Simulation summary

B2 ScRu (Pm-3m), -1.2% uniaxial strain along [001] by MACE-MPA-0 (machine-learned potential) → E(ε) − E(0) 1.693 meV per atom, tension-positive uniaxial stress -2.726 GPa
Be3MgS2Te2 (R3m) by MACE-MPA-0 (machine-learned potential) → atomic volume 21.1 Å³/atom
SiGe5N8 (Pm), -1.5% uniaxial strain along [010] by GGA-PBEsol → a-axis lattice constant 7.994 Å, lattice parameter b 3.007 Å, length of lattice vector c 8.007 Å, density 5.009 g/cm3, mean nearest-neighbour distance 1.799 Å, shortest Ge–neighbor distance in the first coordination shell 1.811 Å
cubic perovskite SrFeO3 (Pm-3m), spins alternating (111) planes by GGA-PBE (remark: doubtful) → ΔE relative to the FM-initialized calculation 253.6 meV per Fe atom
cubic SrNbO3, +1.2% biaxial strain in the (001) plane by GGA-PBE → average in-plane stress (tensile positive) 4.012 GPa
Cd2ZnS2Se (I-4m2), -0.5% biaxial strain in the (001) plane by Stillinger-Weber (force field) → minimum optical phonon frequency ω_min at the Γ point (imaginary modes negative) 87.63 cm^-1
PbSi4Ge5 (I-4m2), +2% biaxial strain in the (001) plane by r²SCAN → relative change in the (001) interplanar spacing -1.490 %
Cs2Au2Br5Cl (Fmm2) by GGA-PBE → harmonic mean of the directional hole effective masses 0.266 m_0
L12-ordered PtFe3 by SCAN → density of states within about 0.2 eV of the Fermi energy 0.963 states/eV per atom, Fermi-surface average of vF 3.084 10⁵ m/s, spin polarization near the Fermi level -78.52 %, largest on-site spin moment 3.031 μ_B; vs expt.: ordered moment = 2.7 μB (for Fe)
AgPt2BiO4 (I4/mmm) by GGA-PBE → atomic volume 14.6 Å³/atom
NbTa3O8 (C2/m) by GGA-PBEsol → minimum optical phonon frequency ω_min at the Γ point (imaginary modes negative) -121.5 cm^-1
ScMoN3 (scandium molybdenum nitride) (P4mm) by GGA-PBE → ΔHf -0.72 eV per atom
Zn5S3Se2 (Cm), +2% uniaxial strain along [001] by LDA → electron effective mass m* 0.12 m_0
InB3Al2N6 (P3m1) by GGA-PBE → calculated lowest direct bandgap 0.688 eV
GeSe (P63/mmc) by rev-vdW-DF2 → atomic volume 22.9 Å³/atom; vs expt.: GeSe (Pnma): volume = 22.91 Å³/atom (diffraction)
GeHf2N4 (Pm) by GGA-PBEsol (remark: doubtful) → harmonic mean of the directional hole effective masses 2.027 m_0
sillimanite (Al2SiO5), -1.5% biaxial strain in the (100) plane by GGA-PBEsol → electron effective mass m* 0.42 m_0
Sr2ZrSnO6 (strontium zirconium tin oxide) (Fm-3m) by GGA-PBEsol → atomic volume 13.7 Å³/atom
InGaSeTe, sheet by GGA-PBEsol (remark: doubtful) → electron affinity (EA) 3.73 eV
CsTlCl3 (cesium thallium chloride) (Fm-3m), -3% biaxial strain in the (001) plane by r²SCAN → density 4.440 g/cm3, mean nearest-neighbour distance 2.862 Å, shortest Cs–neighbor distance in the first coordination shell 3.831 Å, longest Cs–X distance (X = first-shell neighbor) 3.920 Å, relative change in the (001) interplanar spacing 1.503 %
SrTiO3 (P4mm) by GGA-PBE → density 4.946 g/cm3, mean nearest-neighbour distance 2.078 Å, a-axis lattice constant 3.932 Å, length of lattice vector c 3.983 Å, average nearest-neighbor distance at the 4-coordinate Sr site 2.718 Å; vs expt.: SrTiO3 (phase not stated): density = 5110 kg/m³ (single crystal, cubic m3m)
CoIn3 intermetallic (P42/mnm) by MS2 → density of states within about 0.4 eV of the Fermi energy 0.370 states/eV per atom
HfSnS4 (hafnium tin sulfide) (P-3m1) by optB88-vdW → atomic volume 22.8 Å³/atom
B2AlP2As (P3m1), +2.4% uniaxial strain along [0001], other dimensions held by GGA-PBE → minimum optical phonon frequency ω_min at the Γ point (imaginary modes negative) 106.2 cm^-1
Y3CoO6 (yttrium cobalt oxide) (Cmc21) by PBE+U → net spin moment 0.40 Bohr magnetons per atom
NiPS3 (C2/m), -0.75% biaxial strain in the (001) plane by r2SCAN0 → net spin moment 0.00 Bohr magnetons per atom
Ge2ZrSiO6 (Amm2) by HSE06@PBE → calculated band gap 3.64 eV
TaW2CN2 (P-6m2) by GGA-PBEsol → atomic volume 10.3 Å³/atom
BaSrTi2O6 (barium strontium titanium oxide) (Fm-3m), +2% biaxial strain in the (111) plane by GGA-PBE → E(ε) − E(0) 10.48 meV per atom, average in-plane stress (tensile positive) 6.678 GPa
cubic diamond (C), -0.5% biaxial strain in the (111) plane by GGA-PBEsol → atomic volume 5.6 Å³/atom; vs expt.: unstrained C (Fd-3m): volume = 5.67 Å³/atom (diffraction)
wurtzite ZnO, -3% biaxial strain in the (11-20) plane by PET-OMAD-S (machine-learned potential) → atomic volume 11.5 Å³/atom; vs expt.: unstrained ZnO (P63mc): volume = 11.90 Å³/atom (298 K, diffraction)
B3 BeSe by PBE+D3 (remark: doubtful: it includes the strain energy of another functional's geometry) → E − EWZ -4.54 meV per atom